Calculated properties

VHfTaS6 [P3m1] | DFT (LDA) | calculated band-gap energy 0.0 eV
Mg2CdZnS4 [I-42m] | DFT (PBE) | cell volume per atom 23 Å3/atom
ordered W0.5Mo0.5Al5 [P312, No. 149], under 16 GPa pressure | EAM (force field) | cell volume per atom 15 Å3/atom
Ta3WC4 [R-3m], at 20 GPa | WC | density of states within about 0.2 eV of the Fermi energy 0.319 states/eV per atom
SeBr [Aea2] | rev-vdW-DF2 | length of lattice vector a 15.16 Å | ρ 4.619 g cm⁻³ | mean NN distance 2.403 Å | shortest Br nearest-neighbour distance 2.466 Å | maximum first-shell bond length around bromine 2.466 Å; vs experiment: a = 14.069, b = 6.744, c = 5.309 Å (diffraction, on the paper's own axes)
NbTaO5 [Pm, No. 6], +3% uniaxial strain parallel to [001] | vdW-DF-cx | electron effective mass 0.79 m0
ordered Cd0.25Zn0.75S [P3m1, No. 156], +0.8% uniaxial strain parallel to [0001] | MACE-MPA-0 (machine-learned potential) | strain energy 0.446 meV per atom | applied uniaxial stress (σ > 0 for tension) 0.830 GPa
gamma-TiAl [P4/mmm] | DFT (LDA) | formation energy per atom -0.4 eV per atom; vs experiment: formation enthalpy -72.7 kJ/mol, or -0.377 eV per atom
MnFe2Ni9 [Cmmm] | PET-OMat-S (machine-learned potential) (remark: without LO-TO splitting) | highest optical phonon frequency at Γ 285 cm⁻¹
WSe2, sheet, in the unit cell of WS2 | HSE06@PBE | calculated minimum vertical band gap 2.726 eV
CuIr [C2/m, No. 12] | SevenNet-l3i5 (machine-learned potential) | cell volume per atom 14 Å3/atom
MoMn [R-3m] | DFT (PBE) (remark: not the ground state) | net magnetic moment μ 0.8 μ_B/atom
NiPt2ZrSi4 [Pm, No. 6], -1.2% uniaxial strain parallel to [001] | DFT (PBEsol) | cell volume per atom 15 Å3/atom
MnPS3 [C2/m, No. 12], (001) in-plane biaxial strain of +0.8% | hybrid DFT (HSE06) | calculated band-gap energy 2.8 eV; vs experiment: unstrained MnPS3 (monoclinic, C2/m): band gap 3.0 eV
MgZnSiO4 [Imma], -1.2% uniaxial strain along [010] | MACE-MPA-0 (machine-learned potential) | cell volume per atom 10 Å3/atom
cubic SrF2 [Fm-3m] | DFT (PBEsol) | cell volume per atom 16 Å3/atom; vs experiment: volume 15.54 Å³/atom (diffraction)
ordered In0.25Ga0.5Al0.25P [Pm, No. 6], (010) in-plane biaxial strain of +1.5% | CHGNet 0.3.0 (machine-learned potential) | strain energy 2.405 meV per atom | ⟨σ∥⟩ (tension positive) 1.247 GPa
Ba2OCl2 [Cmmm] | DFT (PBE) | cell volume per atom 29 Å3/atom
CuPdCoFe [Pmmm, No. 47] | PET-OMat-S (machine-learned potential) | cell volume per atom 13 Å3/atom
ordered GeS0.25Se1.75 [C2, No. 5] | PET-OMat-S+D3(BJ) (machine-learned potential) (remark: doubtful: it relaxed to a cell whose proportions differ from the given one's by over 8%) | bulk modulus K 22 GPa
NiCu [P-6m2] | DFT (PBE) (remark: doubtful: it includes the strain energy of another functional's geometry) | energy relative to the CuPt-type phase 14.04 meV per atom
ordered LiTa0.5Nb0.5O3 [R3, No. 146], under 10 GPa pressure | DFT (PBE) | calculated band-gap energy 4.1 eV
CsCl-type SnSb [Pm-3m, No. 221] | vdW-DF-cx | formation energy per atom 0.0 eV per atom
TiSi3O8 [Fmm2, No. 42], in the unit cell of GeSi3O8 | DFT (r2SCAN) | mean NN distance 1.604 Å | mean Ti-site bond distance (CN = 4) 1.773 Å
Ir | DFT (LDA) | density of states within about 0.2 eV of the Fermi energy 0.912 states/eV per atom | mean Fermi velocity ⟨vF⟩ 7.930 10⁵ m/s
KCo2Hg9 [P6/mmm], -1% uniaxial strain along [1-100] | DFT (PBE) | length of lattice vector a 9.036 Å | c 4.232 Å | ρ 10.80 g cm⁻³ | mean NN distance 2.870 Å | shortest Co nearest-neighbour distance 2.617 Å | maximum first-shell bond length around cobalt 2.932 Å
Sr2OSe [R-3m, No. 166], in the unit cell of Sr2OTe | DFT (r2SCAN) | electron effective mass 0.31 m0
MoTiC [P3m1, No. 156] | DFT (LDA) | calculated band-gap energy 0.0 eV
cubic perovskite TiPbO3, Pmmm initial structure | MACE-MPA-0 (machine-learned potential) | elastic Debye temperature θD 476.2 K; vs experiment: TiPbO3 (P4mm): Debye temperature 337 K (polycrystal, calorimetric, specific heat)
PbSrBa2O [P4/mmm, No. 123], (001) in-plane biaxial strain of +2.4% | DFT (PBE) | perpendicular strain ε⊥ along the (001) normal -2.007 %
Nb2PbBaO6 [P4mm, No. 99], (001) in-plane biaxial strain of +2% | DFT (PBEsol) | perpendicular strain ε⊥ along the (001) normal -0.951 %
raspite-type WPbO4, +1% uniaxial strain parallel to [100] | DFT (PBE) | maximum first-shell bond length around tungsten 2.271 Å | mean ε_trans -0.280 %